At the SevenNet-l3i5 (machine-learned potential) level, KGaC in P6$_{3}$/mmc shows a V/N of 18.1 Å³/atom. At the optB88-vdW level, Pb$_{5}$S$_{3}$Se$_{2}$ in R-3m (-4.5% [0001] uniaxial strain) shows a V/N of 28.8 Å³/atom. At the PET-OMat-S (machine-learned potential) level, Hf$_{2}$SiN in Immm shows a V/N of 15.3 Å³/atom. According to GGA-PBEsol, W$_{3}$VSi$_{2}$C$_{6}$ in P3m1 (at 10 GPa) has a V/N of 11.2 Å³/atom. At the B3LYP level, SnHf$_{2}$SiO$_{8}$ in C2/m shows a V/N of 11.4 Å³/atom. According to r2SCAN+SOC, ScAlSi in I41md has a V/N of 18.4 Å³/atom. At the r2SCANh level, TlScCdF$_{6}$ in P312 shows a V/N of 18.4 Å³/atom. At the HSE level, CdZn$_{3}$O$_{4}$ in P-4m2 shows a V/N of 12.9 Å³/atom. At the GFN1-xTB (tight binding) level, Al$_{7}$P$_{5}$Sb$_{2}$ in R3m shows a V/N of 22.3 Å³/atom. According to PET-OMat-S (machine-learned potential), Cd$_{5}$Al$_{3}$ in P4/mmm has a V/N of 20.9 Å³/atom. At the CHGNet 0.3.0 (machine-learned potential) level, rutile-type ruthenium dioxide (+0.5% [100] uniaxial strain) shows a V/N of 10.8 Å³/atom. Experiment gives unstrained RuO2 (P42/mnm) a volume of 10.46 Å³/atom (diffraction). At the rev-vdW-DF2 level, Sn2Ge2Se2STe in Pm shows a V/N of 27.6 Å³/atom. According to GGA-PBEsol, Zr$_{2}$Pd$_{4}$ZnAl in P-3m1 has a V/N of 16.7 Å³/atom. At the PET-OMAD-S (machine-learned potential) level, CuBC4N4 in P-43m (-2.4% biaxial strain in the (111) plane) shows a V/N of 15.3 Å³/atom. At the optPBE-vdW level, Cd$_{5}$Ag in P4/mmm shows a V/N of 22.2 Å³/atom. At the LDA level, Mg$_{2}$La$_{2}$CuAgP$_{4}$ in Cm shows a V/N of 20.5 Å³/atom.